{"formula": "calcite-type ScBO3", "sg": "R-3c", "xc": "HSE06 hybrid DFT", "calculated band gap [eV]": 6.30}
{"formula": "CsNaPb3F8", "sg": "Pm-3m", "xc": "DFT (PBE)", "density [g/cm³]": 6.26, "energy above competing phases [meV/atom]": 83, "cohesive energy [eV/atom]": 3.93}
{"formula": "Co3Pd", "sg": "P63/mmc", "xc": "r2SCAN meta-GGA", "largest atomic moment [μB]": 2.05, "magnetisation [T]": 1.46, "size of the spin polarisation at Fermi level [%]": 38, "lead of parallel spins over the best other order [meV per magnetic atom]": 95}
{"formula": "tetragonal Nb4N3", "xc": "r2SCAN+rVV10", "formation energy [eV/atom]": -1.20}
{"formula": "ThAu2", "sg": "P6/mmm", "xc": "r2SCAN+rVV10", "volume [Å³/atom]": 22.3, "experiment": "volume 22.06 Å³/atom (diffraction)"}
{"formula": "Hf4ReOs4Sn", "sg": "R-3m", "xc": "r2SCAN meta-GGA", "formation energy [eV/atom]": -0.51}
{"formula": "Li3FeSe2I2", "sg": "Pmc21", "xc": "r2SCAN+rVV10", "calculated band gap [eV]": 1.39}
{"formula": "Mn5O4", "sg": "C222", "xc": "r2SCAN meta-GGA", "volume [Å³/atom]": 12.8}
{"formula": "Rb2AuF4", "sg": "C2/c", "xc": "r2SCAN meta-GGA", "volume [Å³/atom]": 20.7}
{"formula": "Li2Fe3RuO8", "sg": "Cc", "xc": "r2SCAN+U", "volume [Å³/atom]": 10.3}
{"formula": "α-NaSbS2", "xc": "rev-vdW-DF2", "magnetic moment [μB/atom]": 0.00}
{"formula": "Li3NbO4", "sg": "P21/m", "xc": "r2SCAN meta-GGA", "magnetic moment [μB/atom]": 0.00}
{"formula": "Eu2HCl4", "sg": "R-3m", "xc": "r2SCAN+U, with Eu²⁺ and U = 5 eV", "position of the lowest empty 4f level by r2SCAN+U [eV]": 11.9, "position of the highest filled 4f level by r2SCAN+U [eV]": 1.6}
{"formula": "CaNiSb", "sg": "F-43m", "xc": "r2SCAN meta-GGA", "magnetic moment [μB/atom]": 0.00}
{"formula": "ScHf2TiN5", "sg": "Cm", "xc": "r2SCAN+rVV10", "density [g/cm³]": 7.64, "cohesive energy [eV/atom]": 7.08}
{"formula": "tetragonal BaC2", "sg": "I4/mmm", "xc": "r2SCAN+rVV10", "magnetic moment [μB/atom]": 0.00}
{"formula": "TaPt", "sg": "Pmma", "xc": "DFT (PBE)", "volume [Å³/atom]": 16.5}
{"formula": "MnV2N3", "sg": "R-3m", "xc": "DFT (PBE)", "density [g/cm³]": 6.49, "energy above competing phases [meV/atom]": 61, "cohesive energy [eV/atom]": 5.90, "states at Fermi level [per eV per atom]": 0.38}
{"formula": "Y4Ni4Si7", "sg": "Cmcm", "xc": "r2SCAN meta-GGA", "formation energy [eV/atom]": -0.86}
{"formula": "Ba3Er4O9", "sg": "R3", "xc": "DFT (PBE)", "formation energy [eV/atom]": -3.22}
{"formula": "FeTiO3", "sg": "Cc", "xc": "r2SCAN+U", "largest altermagnetic splitting [eV]": 0.07, "mean altermagnetic splitting [eV]": 0.019, "lead of the best altermagnetic order over the best other [meV per magnetic atom]": 2.0}
{"formula": "CaFe2Si2", "sg": "I4/mmm", "xc": "r2SCAN meta-GGA", "remark": "the magnetic order is undecided", "magnetisation [T]": 0.60, "size of the spin polarisation at Fermi level [%]": 58, "lead of parallel spins over the best other order [meV per magnetic atom]": 2.7}
{"formula": "CsGdMo2O8", "sg": "P-3m1", "xc": "DFT (PBE)", "volume [Å³/atom]": 22.9, "experiment": "CsGdMo2O8 (P2/c): volume 16.25 Å³/atom (300 K, diffraction)"}
{"formula": "NiMnO2", "sg": "Fd-3m", "xc": "r2SCAN+U", "calculated least direct gap [eV]": 2.60}
{"formula": "RbHgAsO4", "sg": "I-4", "xc": "HSE06 hybrid DFT", "calculated least direct gap [eV]": 3.62, "density [g/cm³]": 5.31, "energy above competing phases [meV/atom]": 6}
{"formula": "LiH", "sg": "R3m", "xc": "DFT (PBE)", "bulk modulus [GPa]": 27, "experiment": "LiH (Fm-3m): bulk modulus 33.7 GPa"}
{"formula": "Sr4HgSn2", "sg": "R-3m", "xc": "HSE06 hybrid DFT", "calculated band gap [eV]": 0.34}
{"formula": "SrAuSb", "sg": "P63/mmc", "xc": "r2SCAN meta-GGA", "density [g/cm³]": 7.96, "energy above competing phases [meV/atom]": -132, "cohesive energy [eV/atom]": 3.59, "states at Fermi level [per eV per atom]": 0.02}
{"formula": "Nb3B3C", "sg": "Cmcm", "xc": "DFT (PBE)", "density [g/cm³]": 7.28, "energy above competing phases [meV/atom]": -9, "cohesive energy [eV/atom]": 7.53, "states at Fermi level [per eV per atom]": 0.23}
{"formula": "stannite CuZn2InS4", "sg": "I-42m", "xc": "HSE06 hybrid DFT", "formation energy [eV/atom]": -0.80}
{"formula": "Ti2WOs3Si3", "sg": "Cm", "xc": "DFT (PBE)", "magnetic moment [μB/atom]": 0.00}
{"formula": "CsRbZrI6", "sg": "F-43m", "xc": "r2SCAN+rVV10", "volume [Å³/atom]": 42.8}